Computed values

compound; space group; system; method; remark; volume [Å³ per atom]; experimental value
Pd6Si2Ge; P-6; -; PBEsol; -; 14.2; -
TiMoTe4; P-6m2; -; rev-vdW-DF2; -; 26.1; -
SrCd2CO; P3m1; -; SevenNet-l3i5 (machine-learned potential); -; 18.6; -
Ga4P3Sb; Cm; -; GFN1-xTB (tight binding); -; 23.9; -
ordered ZnS0.5Se0.5; P3m1; -; PBEsol; -; 20.8; -
ordered Cd0.75Hg0.25Se; P-43m; -; LDA; -; 27.7; -
L11 PtCu; R-3m; -; PBEsol; -; 13.5; -
NbAs2; C2/m; initial structure: C2; PET-OMat-S (machine-learned potential); -; 18.6; volume 18.01 Å³/atom (295 K, diffraction)
MoFe2Al; Fm-3m; -; r2SCAN; "not the ground state; doubtful: the cell isn't fully relaxed"; 12.3; -
Ta2W2C3N; Fmm2; -; PET-MAD-S 1.6 (machine-learned potential); -; 10.8; -
BaN2; I4/mmm; -; PBEsol+D3(BJ); -; 17.5; BaN2 (C2/c): volume 18.37 Å³/atom (295 K, diffraction)
tetragonal rutile SnO2; -; ε_biax = +1% in the (001) plane; PBE+D3(BJ); -; 12.8; unstrained SnO2 (P42/mnm): volume 11.92 Å³/atom (diffraction)